Simulation summary

* MgAgAlSe3 in Cm, uniaxial [010] strain of -2%: DFT-HSE06 cell length a 13.82 Å, cell parameter along the b axis 3.981 Å, lattice parameter c 6.100 Å, theoretical density 4.363 g cm⁻³, average distance from each atom to its closest neighbor 2.448 Å, shortest Mg–neighbor distance in the first coordination shell 2.529 Å
* LuSe5 in Cmcm, at a pressure of 1.5 GPa: r2SCAN+D3(BJ) cell length a 3.841 Å, cell parameter along the b axis 14.40 Å, lattice parameter c 11.02 Å, theoretical density 6.209 g cm⁻³, average distance from each atom to its closest neighbor 2.599 Å, shortest Se–neighbor distance in the first coordination shell 2.414 Å
* B2 TaRu in Pm-3m: DFT-r2SCAN cell length a 3.159 Å, theoretical density 14.85 g cm⁻³, average distance from each atom to its closest neighbor 2.736 Å, shortest Ta–neighbor distance in the first coordination shell 2.736 Å, d_max from Ta to its first coordination shell 2.736 Å; vs measured: a = 3.187 Å (diffraction); TaRu (L1_0, P4/mmm): density = 14.83 g/cm³
* Ta4Nb7 in P-1: DFT-r2SCAN cell length a 2.869 Å, cell parameter along the b axis 7.189 Å, lattice parameter c 9.771 Å, theoretical density 11.50 g cm⁻³, average distance from each atom to its closest neighbor 2.839 Å, shortest Ta–neighbor distance in the first coordination shell 2.844 Å
* Ba2Ga7Sn in P-4m2: DFT-r2SCAN cell length a 4.679 Å, lattice parameter c 10.77 Å, theoretical density 6.207 g cm⁻³, average distance from each atom to its closest neighbor 2.825 Å
* Zn7S3Se4 in Imm2: DFT-r2SCAN cell length a 3.922 Å, cell parameter along the b axis 27.50 Å, lattice parameter c 5.533 Å, theoretical density 4.840 g cm⁻³, average distance from each atom to its closest neighbor 2.379 Å, shortest Se–neighbor distance in the first coordination shell 2.428 Å
* Fe2Pd2Ni3 in C2/m, +1.6% biaxial strain in the (001) plane: DFT-PBEsol cell length a 8.325 Å, cell parameter along the b axis 3.654 Å, lattice parameter c 5.650 Å, theoretical density 9.758 g cm⁻³, average distance from each atom to its closest neighbor 2.503 Å, shortest Fe–neighbor distance in the first coordination shell 2.486 Å
* TaPd6Al in P4/mmm: DFT-r2SCAN cell length a 3.910 Å, lattice parameter c 7.795 Å, theoretical density 11.79 g cm⁻³, average distance from each atom to its closest neighbor 2.755 Å, shortest Ta–neighbor distance in the first coordination shell 2.751 Å, d_max from Ta to its first coordination shell 2.765 Å
* RhNi3Cu4 in I4/mmm: DFT-r2SCAN cell length a 3.558 Å, lattice parameter c 14.44 Å, theoretical density 9.687 g cm⁻³, average distance from each atom to its closest neighbor 2.493 Å, shortest Cu–neighbor distance in the first coordination shell 2.485 Å, d_max from Cu to its first coordination shell 2.581 Å
* Ga2AlN3 in P3m1, -2% biaxial strain in the (0001) plane: DFT-HSE06 cell length a 3.094 Å, lattice parameter c 15.50 Å, theoretical density 5.390 g cm⁻³, average distance from each atom to its closest neighbor 1.898 Å, shortest Al–neighbor distance in the first coordination shell 1.884 Å, d_max from Al to its first coordination shell 1.885 Å
* Ti4Mo3 in Cm: DFT-r2SCAN cell length a 10.04 Å, cell parameter along the b axis 3.172 Å, lattice parameter c 7.190 Å, theoretical density 7.038 g cm⁻³, average distance from each atom to its closest neighbor 2.653 Å, β (conventional cell) 98.96 deg
* Ba5AgZn4 in P4/mmm: DFT-r2SCAN cell length a 4.053 Å, lattice parameter c 20.66 Å, theoretical density 5.166 g cm⁻³, average distance from each atom to its closest neighbor 3.528 Å
* Mg4TiSnO8 in P-1, -0.5% biaxial strain in the (001) plane: DFT-r2SCAN cell length a 5.667 Å, cell parameter along the b axis 5.974 Å, lattice parameter c 6.020 Å, theoretical density 3.862 g cm⁻³, average distance from each atom to its closest neighbor 1.952 Å, shortest O–neighbor distance in the first coordination shell 1.939 Å
* TlSe-type InGaSe2: DFT-r2SCAN cell length a 8.121 Å, lattice parameter c 6.329 Å, theoretical density 5.450 g cm⁻³, average distance from each atom to its closest neighbor 2.616 Å, shortest Se–neighbor distance in the first coordination shell 2.433 Å, d_max from Se to its first coordination shell 2.433 Å; vs measured: a = 8.051, c = 6.317 Å (X-ray diffraction)
* In5GaAl2N4P4 in Pm: DFT-r2SCAN cell length a 6.483 Å, cell parameter along the b axis 3.728 Å, lattice parameter c 12.36 Å, theoretical density 4.953 g cm⁻³, average distance from each atom to its closest neighbor 2.121 Å, β (conventional cell) 99.97 deg
* AgAuCu4 in C2/m: DFT-r2SCAN cell length a 11.51 Å, cell parameter along the b axis 3.678 Å, lattice parameter c 7.668 Å, theoretical density 11.44 g cm⁻³, average distance from each atom to its closest neighbor 2.598 Å, β (conventional cell) 90.03 deg
* bismuth antimonide (BiSb) in R3m: DFT-PBEsol cell length a 4.431 Å, lattice parameter c 11.36 Å, theoretical density 8.530 g cm⁻³, average distance from each atom to its closest neighbor 3.009 Å; vs measured: BiSb (R-3m): density = 8.392 g/cm³ (284.15 K, specific gravity of Bi-Sb alloy)
* Y4Ir3Au in P4/mmm, at a pressure of 3 GPa: DFT-r2SCAN cell length a 3.371 Å, lattice parameter c 14.26 Å, theoretical density 11.57 g cm⁻³, average distance from each atom to its closest neighbor 2.946 Å, shortest Y–neighbor distance in the first coordination shell 2.915 Å, d_max from Y to its first coordination shell 3.447 Å
* C24H56BiI9N4 in P-1: DFT-PBEsol cell length a 8.456 Å, cell parameter along the b axis 10.30 Å, lattice parameter c 14.11 Å, theoretical density 2.476 g cm⁻³, average distance from each atom to its closest neighbor 1.273 Å; vs measured: a = 8.535, b = 10.204, c = 14.076 Å (290 K, X-ray diffraction, on the paper's own axes)
* Ba2Bi2O5 in P2_1/c, at a pressure of 3 GPa: DFT-r2SCAN cell length a 7.248 Å, cell parameter along the b axis 7.528 Å, lattice parameter c 5.970 Å, theoretical density 8.004 g cm⁻³, average distance from each atom to its closest neighbor 2.200 Å, shortest O–neighbor distance in the first coordination shell 2.066 Å; vs measured: Ba2Bi2O5 (P21/c): a = 7.341, b = 7.579, c = 6.072 Å (synchrotron X-ray and neutron powder diffraction, on the paper's own axes)
* CuCoRhF6 in P312, parallel spin alignment: DFT-PBEsol cell length a 5.215 Å, lattice parameter c 4.501 Å, theoretical density 5.316 g cm⁻³, average distance from each atom to its closest neighbor 2.034 Å
* CoPd4In3 in P2/m: DFT-PBEsol cell length a 5.577 Å, cell parameter along the b axis 4.103 Å, lattice parameter c 5.581 Å, theoretical density 10.81 g cm⁻³, average distance from each atom to its closest neighbor 2.715 Å, β (conventional cell) 94.13 deg
* rock-salt lanthanum nitride in Fm-3m: DFT-r2SCAN cell length a 5.305 Å, theoretical density 6.801 g cm⁻³, average distance from each atom to its closest neighbor 2.653 Å, shortest N–neighbor distance in the first coordination shell 2.653 Å, d_max from N to its first coordination shell 2.653 Å; vs measured: a = 5.293 Å (rocksalt (NaCl)), density = 6.85 g/cm³ (cubic, theoretical density)
* UCoGa5 in P4/mmm, +1% (001) biaxial strain: DFT-r2SCAN cell length a 4.244 Å, lattice parameter c 6.583 Å, theoretical density 9.041 g cm⁻³, average distance from each atom to its closest neighbor 2.604 Å, shortest Co–neighbor distance in the first coordination shell 2.473 Å, d_max from Co to its first coordination shell 2.473 Å; vs measured: unstrained UCoGa5 (HoCoGa5 type, P4/mmm): a = 4.236, c = 6.728 Å (diffraction); unstrained UCoGa5 (HoGa5Co type, P4/mmm): density = 8.88 g/cm³ (single crystal, X-ray density, X-ray diffraction)